formula  space group  case  method  remark  volume [Å³/atom]  experimental value
rhombohedral ScLiSSe  R3m, No. 160  -  LAK  -  22  -
triclinic CsYIn₂I₂Br₄  P1, No. 1  -  DFT-LDA  -  36  -
Cu3Au-type TiIr₃  -  -1% equibiaxial strain in (111)  DFT (PBEsol)  -  14  unstrained TiIr3 (Pm-3m): volume 14.21 Å³/atom (diffraction)
hexagonal RbBrF₂  P6₃/mmc, No. 194  -2% equibiaxial strain in (0001)  HSE06 hybrid DFT  -  27  -
rhombohedral KRb₂Cu₃P₂  R3̄m, No. 166  -  HISS  -  26  -
HfZrSnSe6  P312  -1.5% biaxial strain in the (0001) plane  rVV10  -  26  -
tetragonal PbBr₂  P4₂/mnm, No. 136  -  DFT (PBEsol)  -  37  PbBr2 (Pnma): volume 30.32 Å³/atom (diffraction)
tetragonal LaLuH₄  P4/nmm, No. 129  2:2 superlattice  r2SCAN meta-GGA  -  13  -
1T-TiSe₂  -  -  DFT-LDA  -  20  volume 21.80 Å³/atom (diffraction)
rhombohedral CuAlSn₂O₆  R3, No. 146  -  DFT-LDA  -  11  -
rhombohedral Ca₂BN₂I  R3̄m, No. 166  -  MS-B86bl  -  21  -
rhombohedral Cd₅S₃SeTe  R3m, No. 160  -  DFT (PBEsol)  -  27  -
monoclinic Be₂ZnSe₃  Cc, No. 9  +2.4% equibiaxial strain in (001)  PET-OMat-S (machine-learned potential)  -  20  -
monoclinic MnSbO₂I  P2₁/m, No. 11  -  r2SCAN meta-GGA  not the ground state  22  -
orthorhombic CO₂  Pnma, No. 62  at 2 gigapascals  PET-OMAD-S+D3(BJ) (machine-learned potential)  -  12  CO2 (Pa-3) at ambient pressure: volume 14.82 Å³/atom (150 K, diffraction)
BaAl2O4  P6322  -  HSE06 hybrid DFT  -  15  volume 14.88 Å³/atom (diffraction)
TaAsO5  P4/nmm  -  HSE06 hybrid DFT  -  13  -
cubic HgAl₂  Fm3̄m, No. 225  -  r2SCAN+SOC  -  20  -
monoclinic Al₂InB₂As₅  Cm, No. 8  -  DFT-LDA  -  19  -
AgNi2AlO4  I-42m  +1.2% biaxial strain in the (110) plane  r2SCAN+rVV10  -  11  -
hexagonal ordered ScTe₀.₅Se₀.₅  P6₃/mmc, No. 194  -  PET-OMat-S (machine-learned potential)  -  23  -
tetragonal AgAu₅Zn₂  I4/mmm, No. 139  -  r2SCAN meta-GGA  -  17  -
LiO  P42/mnm  -  DFT-LDA  -  9  LiO (P63/mmc): volume 8.37 Å³/atom (diffraction)
2H-ZnS  -  -1.6% [112̄0] uniaxial strain  r2SCAN meta-GGA  -  19  unstrained ZnS (P63mc): volume 19.81 Å³/atom (diffraction)